DFT results

PBEsol run on tetragonal TaAg (space group P4/mmm, no. 123) finished: density of electronic states g(E) within roughly 0.2 eV on either side of the Fermi level = 0.914 states/eV per atom, average Fermi velocity = 5.536 10⁵ m/s, ħω_p (directional average) = 7.306 eV, bare in-plane plasma frequency ω_p,ab = 8.139 eV, intraband plasma frequency ω_p (E ∥ c) = 5.259 eV, directionally averaged resistivity–mean free path product = 6.027 10⁻¹⁶ Ω m²
r2SCAN run on monoclinic CdZn3S2Se2 (space group Pm, no. 6) finished: electron effective mass = 0.15 mₑ
r²SCAN+rVV10 run on monoclinic CsRbH4P2 (space group Pm, no. 6) finished: V/N = 24 Å^3/atom
BEEF-vdW run on tetragonal In2BiSb (space group P4mm, no. 99) finished: density of electronic states g(E) within roughly 0.4 eV on either side of the Fermi level = 0.402 states/eV per atom, energy relative to the composition-weighted average of InBi and InSb in their P4/nmm forms = 2.516 meV atom⁻¹
SevenNet-l3i5 (machine-learned potential) run on rhombohedral Y2TeS (space group R-3m, no. 166) (remark: without LO-TO splitting) finished: ω_max(Γ) = 277 cm⁻¹
PBEsol run on BaCd2AuZn (space group I4mm), on the lattice of BaMg2AuZn finished: density of electronic states g(E) within roughly 0.2 eV on either side of the Fermi level = 0.599 states/eV per atom, ħω_p (directional average) = 5.213 eV, bare in-plane plasma frequency ω_p,ab = 5.289 eV, intraband plasma frequency ω_p (E ∥ c) = 5.057 eV, directionally averaged resistivity–mean free path product = 12.28 10⁻¹⁶ Ω m², ρλ figure of merit for basal-plane transport = 11.48 10⁻¹⁶ Ω m²
r2SCAN run on rhombohedral Mg2AlNbO6 (space group R3, no. 146) finished: hole conductivity effective mass (directional harmonic mean) = 1.657 mₑ, Hill-averaged shear modulus G_H = 106.8 GPa, VRH-averaged elastic modulus E = 270.8 GPa, elastic constant C11 = 357.1 GPa, elastic constant C12 = 134.9 GPa
r2SCAN run on α-bismuth(III) oxide, +1.6% equibiaxial strain in (001) finished: length of lattice vector a = 5.963 Å, lattice parameter b = 8.355 Å, c-axis length = 7.495 Å, density = 9.044 g/cm3, ⟨d_NN⟩ = 2.147 Å, d_min(Bi–first shell) = 2.120 Å [lab value: Bi2O3 (monoclinic alpha, P21/c): a = 5.849, b = 8.166, c = 7.51 Å (P21/c setting, on the paper's own axes); unstrained Bi2O3 (α (bismite), P21/c): density 9.371 g/cm³ (298 K, X-ray density)]